First-principles data

## In2AlGa3As4P2 (space group Cm, #8)
PBEsol results
ΔE_f: -0.28 eV per atom

## Ta2AsP (space group Pmc21)
r²SCAN results
electron-phonon coupling parameter: 0.458
electron mean free path (EMFP) at 300 K: 4.902 nm

## LiNbPtZn (space group F-43m, #216)
HSE06 results
theoretical minimum direct band gap: 1.318 eV

## Cd2MgSTe2 (space group P3m1, #156)
MS-PBEl results
average electron effective mass: 0.15 mₑ

## Bi3InS6 (space group R3m, #160)
rVV10 results
harmonic mean of the directional hole effective masses: 0.705 mₑ
isotropic shear modulus μ (Hill approximation): 15.07 GPa
Hill Young's modulus E_H: 40.04 GPa
elastic constant C11: 76.88 GPa
elastic constant C12: 46.83 GPa

## W4C3 (space group Cmmm, #65)
PBEsol results
near-Fermi-level density of states (DOS, window half-width ≈ 0.2 eV): 0.383 states/eV per atom
isotropic shear modulus μ (Hill approximation): 210.3 GPa
Hill Young's modulus E_H: 532.6 GPa
Poisson's ratio (Hill): 0.266
v_L (polycrystal): 6.321 km/s
polycrystalline transverse sound velocity: 3.569 km/s

## Ca2VN3 (space group C2/c, #15)
PBEsol results
remark: without LO-TO splitting
highest Γ-point phonon frequency: 763 cm⁻¹

## ZnSiN2 (space group I-42d, #122), biaxially strained by +1% in the (110) plane
PBEsol results
theoretical minimum direct band gap: 3.276 eV

## Ba3MgSe4 (space group Pm-3m, #221)
PBEsol results
polycrystalline transverse sound velocity: 2.198 km/s
θ_D from the mean sound velocity: 228.4 K

## K3BrCl2F6 (space group C2/m, #12)
PBEsol results
density: 2.272 g/cm^3
mean nearest-neighbour (NN) spacing: 2.095 angstrom
lattice parameter a: 7.477 angstrom
lattice parameter b: 12.93 angstrom
lattice constant c: 6.253 angstrom
cell angle beta (conventional cell): 112.5 degrees

## Si-III, under 4 GPa
PBEsol results
volume: 17.2 A^3/atom
expt.: Si (Ia-3) at ambient pressure: volume = 18.26 Å³/atom (diffraction)

## Ta3W2Rh (space group P4/mmm)
r2SCAN+D3(BJ)-ATM results
near-Fermi-level density of states (DOS, window half-width ≈ 0.4 eV): 0.617 states/eV per atom

## CsRb2InBr2Cl2 (space group P2/m, #10)
vdW-DF-cx results
average electron effective mass: 0.72 mₑ

## Ag2CO3 (space group P2_1/m, #11), +0.75% shear deformation between [001] and [010]
r2SCAN+rVV10+SOC results
E(ε) − E(0): 0.059 meV per atom
σ_shear: 0.211 GPa

## cubic CsCaBr3, +1% axial strain in the [001] direction
PBEsol results
lowest q = 0 optical phonon frequency ν_opt (minus sign if imaginary): 28.13 cm⁻¹

## Sc3GaAl2N6 (space group P3m1, #156)
HSE06 results
lowest q = 0 optical phonon frequency ν_opt (minus sign if imaginary): 78.56 cm⁻¹

## Mg2CdHgZn2Te6 (space group P2, #3)
r²SCAN results
ΔE_f: -0.54 eV per atom

## In3Al2GaN6 (space group C2/m, #12)
PBEsol results
volume: 10.6 A^3/atom

## 1T-SnSe2
HSE06+D3 results
theoretical band gap: 1.45 eV
expt.: band gap = 1.23 eV (piezoreflectance and absorption)

## ScGeSe3 (space group Cmc2_1, #36)
r2SCAN+rVV10 results
ΔE_f: -1.04 eV per atom

## W3Zn2CdAl6 (space group Fmmm, #69)
r²SCAN results
density: 8.738 g/cm^3
mean nearest-neighbour (NN) spacing: 2.669 angstrom
lattice parameter a: 5.415 angstrom
lattice parameter b: 8.279 angstrom
lattice constant c: 16.22 angstrom
mean interatomic distance between zinc and its 12 nearest neighbouring atoms: 2.770 angstrom

## ordered ZrNiGe0.5Si0.5 (space group P4mm, #99)
r²SCAN results
near-Fermi-level density of states (DOS, window half-width ≈ 0.2 eV): 0.521 states/eV per atom
free-carrier plasma energy averaged over all directions: 2.882 eV
intraband plasma energy for polarisation parallel to the basal plane: 3.201 eV
ω_p ∥ c: 2.104 eV
(ρλ)_avg over directions: 18.48 10⁻¹⁶ Ω m²
in-plane ρλ product: 14.54 10⁻¹⁶ Ω m²

## Sn3Si2Ge (space group Imm2), -1.5% biaxial strain in the (001) plane, other dimensions held
HSE06 results
theoretical band gap: 0.81 eV

## GaAlBSb3 (space group Imm2, #44)
MN15-L results
remark: doubtful: the gap is so narrow that the bands may be inverted
harmonic mean of the directional hole effective masses: 0.157 mₑ

## CsK3GaI5 (space group P1, #1)
PBEsol results
mean interatomic distance between cesium and its 6 nearest neighbouring atoms: 3.673 angstrom

## ordered ZnTe0.75Se0.25 (space group Cm, #8)
HSE06 results
volume: 32.6 A^3/atom

## NbO-type WN, biaxially strained by +1% in the (001) plane
LAK results
near-Fermi-level density of states (DOS, window half-width ≈ 0.2 eV): 0.243 states/eV per atom
E(ε) − E(0): 5.675 meV per atom
mean in-plane stress (negative in compression): 8.123 GPa

## Ti2AlRh (space group P4/mmm, #123)
PBEsol results
lowest q = 0 optical phonon frequency ν_opt (minus sign if imaginary): 136.4 cm⁻¹

## In2BNAs2 (space group Cm, #8)
r²SCAN results
ΔE_f: -0.11 eV per atom

## KGaF4 (space group P4/mmm, #123)
PBEsol results
ΔE_f: -2.70 eV per atom

## SrNb2Si2C (space group P4/mmm, #123)
r²SCAN results
near-Fermi-level density of states (DOS, window half-width ≈ 0.2 eV): 0.434 states/eV per atom
free-carrier plasma energy averaged over all directions: 2.869 eV
intraband plasma energy for polarisation parallel to the basal plane: 3.176 eV
ω_p ∥ c: 2.127 eV
(ρλ)_avg over directions: 24.93 10⁻¹⁶ Ω m²
in-plane ρλ product: 20.08 10⁻¹⁶ Ω m²

## Cs3HF2 (space group P-3m1, #164)
PBEsol results
lowest q = 0 optical phonon frequency ν_opt (minus sign if imaginary): 37.47 cm⁻¹